Calculated properties

formula  space group  system  theory  remark  result  lab value
Al1 In2 Sb3  Cm  Cm order with 44% unlike pairs  DFT-PBEsol  -  formation energy -0.08 eV atom⁻¹  -
S1 Se2 Y2  P6̄m2  -  GW (G₀W₀@PBE)  -  calculated band gap Eg 2.09 eV  -
face-centered cubic platinum  -  -  EAM (force field)  -  bulk elastic modulus 281 GPa  bulk modulus 278 GPa
ordered Si₀.₅Ge₀.₅  Cc  -1% biaxial strain in the (010) plane  DFT-PBEsol  -  longest Ge–neighbour distance in the first coordination sphere 2.450 angstrom; strain along the (010) plane normal 0.516 %  -
Al2 B3 P5  R3m  -  DFT-PBEsol  -  formation energy -0.24 eV atom⁻¹  -
BaSrMg4P4  P-3m1  -  revPBE  -  hole effective mass (harmonic mean over directions) 0.352 m_e  -
Cd2 Hg2 Se3 Te1  Pm  -  MACE-MPA-0 (machine-learned potential)  -  lowest zone-centre optic mode frequency (negative when imaginary) 20.81 cm⁻¹  -
Co1 Ni6 Pt1  R3̄m  -  SCAN  -  calculated band gap Eg 0.00 eV  -
monoclinic lithium metaborate  -  -  DFT (r2SCAN)  -  CBM effective mass 0.63 m_e  -
C4 Hf1 Ta3  C2/m  -  DFT (r2SCAN)  -  minimum first-shell distance around Ta 2.226 angstrom; longest Ta–neighbour distance in the first coordination sphere 2.254 angstrom  -
cubic diamond (carbon)  -  -  rev-vdW-DF2  -  VRH shear modulus G 518.7 GPa; Hill-averaged Young's modulus 1109 GPa; single-crystal elastic constant C11 1048 GPa; single-crystal elastic constant C12 120.3 GPa; single-crystal elastic constant C44 559.0 GPa  shear modulus 520 GPa (diamond), Young's modulus 1200 GPa (diamond, approximate value), C11 1076 GPa (diamond, 300 K), C12 125 GPa (cubic, single crystal), C44 577 GPa (diamond, 293 K)
Ga1 In2 Te4 Tl1  I222  -  DFT-PBEsol  -  mean atomic volume 29.8 Å³/atom  -
Al5 Ga1 N8 Y2  P4/mmm  -  HSE06+D3(BJ)-ATM  -  calculated band gap Eg 3.11 eV  -
B1 cesium bromide  -  -  PET-MAD-S 1.6 (machine-learned potential)  -  VRH shear modulus G 5.46 GPa; Hill-averaged Young's modulus 13.96 GPa; energy relative to the CsCl-type phase 8.38 meV/atom; Poisson's ratio νH in the Hill approximation 0.279; longitudinal sound speed in the polycrystalline material 2.218 km s⁻¹; speed of sound (shear waves, polycrystal) 1.229 km s⁻¹  CsBr (CsCl structure, Pm-3m): Poisson's ratio 0.266 (polycrystal, 298 K, Voigt-Reuss-Hill average of single-crystal constants, from single-crystal elastic constants); CsBr (CsCl type, Pm-3m): longitudinal speed of sound 2.478 km/s (single crystal, 298 K, Hill average of single-crystal constants, ultrasonic pulse), transverse speed of sound 1.413 km/s (single crystal, 286 K, Hill average of single-crystal constants, ultrasonic pulse); CsBr (cubic, Pm-3m): shear modulus 8.8 GPa (293 K, polycrystal average from single-crystal data), Young's modulus 23 GPa (293 K, polycrystal average from single-crystal data)
lautite (CuAsS)  -  -  DFT (r2SCAN)  doubtful: it includes the strain energy of another functional's geometry  formation energy -0.25 eV atom⁻¹  formation enthalpy -64.3 kJ/mol, or -0.222 eV per atom (at 298 K, by electromotive force measurements)
Ag1 Co1 Cu2  P4/mmm  at 5 GPa  DFT (LDA)  -  magnetic moment per atom 0.37 μB per atom  -
InGaTe2  I4/mcm  at 4 GPa, started as P4/ncc  DFT (r2SCAN)  -  mean atomic volume 27.2 Å³/atom  -
Mo1 O12 Re3  P4/mmm  -  DFT (r2SCAN)  -  D(E) averaged from about 0.4 eV below to about 0.4 eV above EF 0.190 states/eV per atom  -
cadmium selenate  Cmcm  +0.75% uniaxial strain along [100]  PBE+D3(BJ)  -  calculated band gap Eg 1.66 eV  -
rock-salt rubidium fluoride  -  -  DFT-PBE  -  mean atomic volume 23.7 Å³/atom  volume 22.43 Å³/atom (diffraction)
Ba1 O6 Pb1 Ti2  Fm3̄m  -  DFT-PBEsol  -  calculated density 7.252 g cm⁻³; average nearest-neighbor distance 2.136 angstrom; lattice constant a 7.890 angstrom; average distance from the Pb site to its 12 nearest neighbors 2.789 angstrom  -
Ba2H3NO6  P-62m  -  HSE06@PBE  -  calculated band gap Eg 4.49 eV  -
AlSe  C2/m  -  rev-vdW-DF2  -  calculated band gap Eg 1.26 eV  -
Al1 Au1 Hf2 O6  Pmm2  at 5 GPa  DFT (r2SCAN)  -  calculated smallest direct gap 1.156 eV  -
ordered Si₀.₅Ge₀.₂₅Sn₀.₂₅  P4̄m2  -1% uniaxial strain along [001]  DFT (r2SCAN)  -  energy relative to the unstrained structure 0.743 meV/atom; σ (uniaxial, tension positive) -0.961 GPa  -
Co1 La2 Pt1 Si2  Pmmn  -  DFT-PBE  -  mean atomic volume 20.7 Å³/atom  -
Fe2 Ni9 Pt1  P4/mmm  -  WC  -  calculated band gap Eg 0.00 eV  -
Cd2 S1 Se2 Te1 Zn2  P3m1  on the lattice of Hg2Zn2Se2TeS  PET-MAD-S 1.6 (machine-learned potential)  -  lowest zone-centre optic mode frequency (negative when imaginary) 29.53 cm⁻¹  -
antimony trisulfide  -  free-standing 2D crystal  rVV10  -  conduction band minimum below the vacuum level 5.36 eV  -
C1 N2 Nb2 Ti1  P6̄m2  -  PET-OMat-S (machine-learned potential)  -  mean atomic volume 10.9 Å³/atom  -
As2 Ga1 In3 P2  Cm  +1% uniaxial strain along [010]  DFT-PBEsol  -  energy relative to the unstrained structure 0.656 meV/atom; σ (uniaxial, tension positive) 0.851 GPa  -
Pd3Ir  Pm-3m  -  SevenNet-l3i5 (machine-learned potential)  -  bulk elastic modulus 213 GPa  -